Simulation summary

PET-MAD-S 1.6+D3(BJ) (machine-learned potential) run on SiP [C2/m] finished: volume = 20.1 Å3/atom; vs measured: SiP (Cmc21): volume = 20.64 Å³/atom (293 K, diffraction)
DFT-LDA run on LiNbO3-type zinc metagermanate, -2% uniaxial strain along [11-20] finished: E_strain = 3.861 meV per atom, longitudinal stress in uniaxial tension (+) or compression (−) = -6.644 GPa
DFT (PBEsol) run on Ca3BAsO3 [P63/mmc] (remark: without LO-TO splitting) finished: highest Γ-point phonon frequency = 1280 cm^-1
DFT (PBEsol) run on Au₂NaCl₃ [I4/mmm] finished: electron effective mass = 0.36 m₀
DFT (r2SCAN) run on aluminium vanadate [C2/m] finished: formation energy per atom = -2.84 eV per atom
DFT (PBEsol) run on W₃P [Pm3̄n] finished: density of states within about 0.2 eV of the Fermi energy = 0.553 states/eV per atom
DFT (r2SCAN) run on NaYSSe [Cmmm] finished: εs = 23.9
rMGGAC run on Al₃Ga₂N₅ [I4/mmm], at 8 GPa finished: computed bandgap energy = 4.08 eV; vs measured: Al3Ga2N5 (alloy, P63mc): band gap = 5.0 eV (film, 10 K, band-edge photoluminescence peak)